| formula | symmetry | system | observed | theory | remark | result |
|---|---|---|---|---|---|---|
| Fe3Co3NiPd2 | No. 157 | - | - | EAM (force field) | - | K0 154 GPa |
| TiMoSeTe3 | P3m1 | - | - | SCAN | doubtful: it includes the strain energy of another functional's geometry | E_f -0.59 eV/atom |
| Be3Cu | No. 12 | V_Cu^{×}, 24 atoms per supercell | - | revPBE | - | mean density of states in a window of roughly ±0.4 eV centred on EF 0.177 states/eV per atom |
| ordered In0.8Ga0.2P | No. 8 | V_In^{×} (site 4 of 4), 30 atoms per supercell | - | RPBE | - | largest atomic spin magnetic moment 0.106 Bohr magnetons |
| PtNiGeSi | No. 31 | (100) slab, slab thickness = 7.0 Å | - | GGA-PBEsol | - | mean density of states in a window of roughly ±0.2 eV centred on EF 0.471 states/eV per atom |
| CsI3 | Pnma | - | volume 47.45 Å³/atom (diffraction) | PET-OMat-S (machine-learned potential) | - | cell volume per atom 53.8 A^3/atom |
| NbVO5 | No. 8 | (010) slab, slab thickness = 9.2 Å | - | HSE03 | - | ionization potential (IP) 7.58 eV |
| ZrSiC2 | No. 160 | Nb_Zr, substituted fraction x = 1/7 | - | GGA-PBE | doubtful: it includes the strain energy of another functional's geometry | energy of substitution 0.34 eV |
| B-Ta2O5 | No. 15 | - | Ta2O5 (Pmmm): volume 12.73 Å³/atom (diffraction) | GGA-PBEsol | - | cell volume per atom 12.0 A^3/atom |
| GaS | No. 160 | - | GaS (P63/mmc): volume 21.57 Å³/atom (diffraction) | PET-MAD-S 1.6+D3(BJ) (machine-learned potential) | - | cell volume per atom 21.4 A^3/atom |
| chalcopyrite CdSnAs2 | No. 122 | - | density 5.72 g/cm³ (chalcopyrite), a = 6.093, c = 11.936 Å (chalcopyrite, 300 K) | r²SCAN | - | theoretical density 5.569 g cm⁻³; average nearest-neighbor distance 2.634 angstrom; lattice constant a 6.146 angstrom; lattice constant c 12.03 angstrom; mean As–neighbor distance (4 nearest neighbors) 2.643 angstrom |
| ordered Zr0.5Ti0.5Si2 | No. 38 | - | - | GGA-PBEsol | - | lattice constant a 3.605 angstrom; unit-cell parameter b 3.592 angstrom; lattice constant c 14.02 angstrom; theoretical density 4.602 g cm⁻³; average nearest-neighbor distance 2.526 angstrom; minimum distance between any two atoms 2.400 angstrom |
| ordered AlP0.2As0.8 | No. 119 | - | - | GGA-PBEsol | doubtful | effective mass of electrons 0.32 m0 |
| ordered Ge1.5Si1.5N4 | No. 174 | C_N (next to 3 Si), substituted fraction x = 1/16 | - | SCAN | - | net spin magnetisation per cell 1 Bohr magnetons; largest atomic spin magnetic moment 0.396 Bohr magnetons |
| TaSe2 | No. 194 | 2D slab, 2-layer-thick film | - | PBE+D3(BJ) | - | energy of cleavage 0.57 J m⁻² |
| BaAg2SnS4 | I222 | (001) surface, 12.5 Å film | - | HSE06@PBE | - | conduction band minimum below the vacuum level 3.84 eV |
| ordered Mg0.5Cd0.5S0.5Se0.5 | No. 160 | (11-20) slab, slab thickness = 8.3 Å | - | WC | - | ionization potential (IP) 6.21 eV |
| fcc Yb | - | (001) slab, slab thickness = 16.1 Å | Yb (Fm-3m): work function 2.6 eV | r²SCAN | - | electron work function 2.59 eV |
| Cu3Zr2Zn | P-3m1 | - | - | SevenNet-0 (machine-learned potential) | - | cell volume per atom 16.0 A^3/atom |
| ordered In0.2Ga0.4Al0.4N | No. 8 | V_N^{×} (next to 4 Al), 30-atom supercell, elemental reference states | - | LDA | doubtful: it includes the strain energy of another functional's geometry | energy of formation 5.81 eV |
| Pt2Li3AgH4 | No. 5 | - | - | PET-OMat-S (machine-learned potential) | doubtful | K0 54 GPa |
| PdNiSi2 | No. 26 | - | - | MACE-MPA-0 (machine-learned potential) | - | cell volume per atom 13.4 A^3/atom |
| AlBN2 | No. 160 | V_Al^{×}, 28 atoms per supercell | - | rSCAN | - | net spin magnetisation per cell 3 Bohr magnetons; largest atomic spin magnetic moment 0.336 Bohr magnetons |
| LiYHfZr | P3m1 | neutral Li interstitial, 36-atom cell | - | GGA-PBEsol | doubtful: the cells may differ in a second way, such as a distortion that only some of them made, so their differences needn't come from the stated change | mean density of states in a window of roughly ±0.4 eV centred on EF 1.046 states/eV per atom |
| η-AuSn4 | No. 68 | (001) slab, slab thickness = 13.1 Å | - | GGA-PBEsol | - | surface energy γ 0.62 J m⁻² |
| Hf2ZrSe5Te | - | Zr_Se^{×} (site 4 of 5) in a sheet, 27-atom supercell, elemental reference states | - | GGA-PBEsol | - | energy of formation 4.32 eV |
| MnP-type PdGe | - | (010) slab, slab thickness = 3.6 Å | - | revPBE | doubtful: it includes the strain energy of another functional's geometry | surface energy γ 0.81 J m⁻² |
| monoclinic GaAlO3 | C2/m | - | - | SevenNet-l3i5 (machine-learned potential) | - | cell volume per atom 10.2 A^3/atom |
| OsRuB4 | Pmm2 | (110) surface, 12.2 Å film | - | GGA-PBE | doubtful: it includes the strain energy of another functional's geometry | surface energy γ 2.01 J m⁻² |
| ordered In0.5Ga0.5AlO3 | No. 8 | - | - | HSE06@PBE | - | calculated E_gap 4.48 eV |
| Al4B4AsP5Sb2 | No. 1 | - | - | GGA-PBEsol | - | cell volume per atom 17.4 A^3/atom |
| Cs2Rb2Au7Sn2 | No. 160 | - | - | GGA-PBEsol | - | cell volume per atom 30.2 A^3/atom |